Calculated properties

crystal; symmetry; case; theory; remark; result; observed
tetragonal germanium oxide; -; +0.8% isotropic strain within the (001) plane; DFT-LDA; -; volume 9 Å³ per atom; unstrained GeO2 (P42/mnm): volume = 9.20 Å³/atom (diffraction)
NbCo2Al; P4/mmm; -; DFT (PBE); -; "density of states within about 0.2 eV of the Fermi level 0.489 states/eV per atom; mean Fermi velocity 3.172 10⁵ m/s; spin polarisation near the Fermi level 49.92 %; largest spin moment on one atom 0.966 μB"; NbCo2Al (Fm-3m): ordered moment = 0.67 μB (for Co)
MoSi6VW; Fmm2, #42; shear strain of +4.5% between the [100] and [010] directions; DFT (PBE); -; "mean distance to the nearest neighbour 2.562 Å; shortest distance from Mo to its first shell of neighbours 2.561 Å; longest distance from Mo to its first shell of neighbours 2.653 Å"; -
Al4S3Se; P3m1, #156; -; HSE06 hybrid DFT; -; calculated band gap 2.1 eV; -
Mn3NRh; Pm-3m, #221; -; DFT (PBEsol); doubtful; volume 10 Å³ per atom; -
Ba2O6SnTi; P4/mmm, #123; -; DFT (PBE); doubtful; hole mass (harmonic mean over directions) 1.139 m_e; -
HgLaNiSi; Cmmm, #65; +1% isotropic strain within the (001) plane; revPBE; -; density of states within about 0.2 eV of the Fermi level 0.692 states/eV per atom; -
B2 RuZr; -; at 4 gigapascals; DFT (PBEsol); -; volume 17 Å³ per atom; RuZr (Pm-3m) at ambient pressure: volume = 17.21 Å³/atom (diffraction)
CuCoAl2; P4/mmm; -; WC; -; "density of states within about 0.2 eV of the Fermi level 0.515 states/eV per atom; mean Fermi velocity 4.675 10⁵ m/s"; -
NbP (niobium monophosphide); I4_1md, #109; +1% biaxial (001) strain at constant perpendicular cell length; DFT (PBEsol); without LO-TO splitting; top optical phonon 383 cm⁻¹; unstrained NbP (I41md): highest zone-centre phonon = 391 cm⁻¹ (single crystal, Raman at room temperature)
MoSe4Te4Zr3; P3m1, #156; -; rev-vdW-DF2; -; "density 6.287 g/cm³; mean distance to the nearest neighbour 2.756 Å; lattice constant a 3.683 Å; lattice constant c 26.89 Å; mean distance from the Zr site to its 6 nearest neighbours 2.798 Å"; -
wurtzite InN; P63mc; -; MACE-MPA-0 (machine-learned potential); -; lowest optical phonon at the zone centre (negative if imaginary) 91.06 cm⁻¹; -
FHPb; F-43m, #216; -; DFT (PBEsol); doubtful; volume 16 Å³ per atom; -
rock-salt PbTe; Fm-3m; -; DFT (PBE); -; calculated band gap 0.8 eV; band gap = 0.29 eV (cubic, 300 K)
GeN8Si2Sn3; Imm2, #44; -2.4% isotropic strain within the (010) plane; DFT (PBEsol); -; mean electron mass 0.21 electron masses; -
Sn7Ge3Si2; P3m1; -1.6% uniaxial strain along [1-100]; DFT (PBE); -; mean transverse strain 0.559 %; -
GaIn2Sb3; I-4m2, #119; -; PBEsol+D3; -; volume 32 Å³ per atom; -
Co4Cr5V; P4/mmm, #123; -; PET-OMat-S (machine-learned potential); without LO-TO splitting; top optical phonon 295 cm⁻¹; -
LiO6Pb2Re; Fm-3m, #225; -; DFT (PBEsol); -; "density 9.554 g/cm³; mean distance to the nearest neighbour 2.076 Å; lattice constant a 7.879 Å; mean distance from the Pb site to its 12 nearest neighbours 2.787 Å"; -
AlGaTa2; Pmmm, #47; -; SevenNet-0 (machine-learned potential); doubtful: it relaxed to a cell whose proportions differ from the given one's by over 8%; bulk modulus 157 GPa; -
Ge3Si; P-6m2, #187; -; GFN1-xTB (tight binding); without LO-TO splitting; top optical phonon 369 cm⁻¹; -
InBAl2Sb4; Pm; -; DFT-LDA; -; bulk modulus 61 GPa; -
AgFeGe4; I4/mcm, #140; -; DFT (PBE); -; net moment 0.0 μB per atom; -
I2K4Se2Sr; P4/mmm, #123; -; PET-OMat-S (machine-learned potential); -; "shear modulus (Hill average) 2.39 GPa; Young's modulus (Hill average) 6.71 GPa; elastic constant C11 14.44 GPa; elastic constant C12 13.28 GPa; elastic constant C13 8.00 GPa; elastic constant C33 14.79 GPa"; -
alpha-Ti; P63/mmc; -; EAM (force field); -; bulk modulus 111 GPa; bulk modulus = 110 GPa (hcp)
HfN4Nb2Ta; P2/m, #10; at 5 gigapascals; DFT (PBEsol); -; volume 11 Å³ per atom; -
MnSi2 (manganese disilicide); I4/mcm, #140; -; revTPSS; -; density of states within about 0.2 eV of the Fermi level 0.566 states/eV per atom; -
Cr4N3; I4/mmm, #139; -; PET-OMat-S (machine-learned potential); -; energy of formation -0.4 eV per atom; -
AlIn2N4Y; P3m1, #156; -; SevenNet-0 (machine-learned potential); -; volume 15 Å³ per atom; -
CuAl2-type chromium diantimonide; -; collinear AFM, moments changing sign from one (100) plane to the next; DFT-LDA; doubtful: it includes the strain energy of another functional's geometry; energy relative to the ferromagnetic start 71.24 meV per Cr atom; -
InO4ScZn; R3m, #160; -1% isotropic strain within the (0001) plane; DFT (PBE); -; "energy relative to the unstrained cell 2.771 meV/atom; mean in-plane stress, positive in tension -3.206 GPa"; -
Bi2O2Se; I4/mmm; +1.2% biaxial strain in the (110) plane; DFT (PBEsol); -; "lattice constant a 3.885 Å; lattice constant c 12.29 Å; density 9.470 g/cm³; mean distance to the nearest neighbour 2.510 Å; shortest distance from O to its first shell of neighbours 2.322 Å; longest distance from O to its first shell of neighbours 2.322 Å"; unstrained Bi2O2Se (tetragonal layered, I4/mmm): a = 3.88, c = 12.16 Å